DFT results

Task: estimate the r2SCAN+rVV10 result for KSc3Te4 (R-3m).
Answer: mean atomic volume 29 Å³ per atom

Q: What does r2SCAN+rVV10 give for HfZrGe2SbTe (P4/nmm)?
A: The mean atomic volume is 22 Å³ per atom.

Q: What does r2SCAN+rVV10 give for YAgAsBr (P-3m1)?
A: The mean atomic volume is 25 Å³ per atom.

Q: What does r²SCAN give for Hf15IO32 (P1)?
A: The mean atomic volume is 12 Å³ per atom.

Task: estimate the r2SCAN+rVV10 result for GdYBi16As6Te18 (P1).
Answer: mean atomic volume 33 Å³ per atom

Q: What does r²SCAN give for scheelite-type YVO4 (I41/a)?
A: The mean atomic volume is 12 Å³ per atom.
As measured, YVO4 (I41/amd) has a volume of 13.28 Å³/atom (diffraction).

Q: What does r2SCAN+U+rVV10 give for NaAgNi2V2O8 (P-1)?
A: The mean atomic volume is 13 Å³ per atom.

Task: estimate the HSEsol result for Al32Sn15Te16Se (P-4).
Answer: mean atomic volume 29 Å³ per atom

Task: estimate the r²SCAN result for Hf3TiTa4Si9P3S4 (P4mm).
Answer: mean atomic volume 16 Å³ per atom

Task: estimate the r²SCAN result for VSi4C5 (I-4).
Answer: mean atomic volume 11 Å³ per atom

Task: estimate the r²SCAN result for LaGa2 (P6/mmm).
Answer: mean atomic volume 24 Å³ per atom
Measurements on it find a volume of 23.72 Å³/atom (293 K, diffraction).

Q: What does HSEsol give for Cu7GaAl6O14 (R-3)?
A: The mean atomic volume is 10 Å³ per atom.

Q: What does r²SCAN give for La2Pb5Sn3 (Cmmm)?
A: The mean atomic volume is 30 Å³ per atom.

Q: What does r2SCAN+rVV10 give for LiPb4GdTh6Cl36 (P-3)?
A: The mean atomic volume is 30 Å³ per atom.

Q: What does r2SCAN+rVV10 give for NaSbO2(OH)2 (C2/c)?
A: The mean atomic volume is 11 Å³ per atom.

Task: estimate the r²SCAN result for NiPt2Cu (P4/mmm).
Answer: mean atomic volume 13 Å³ per atom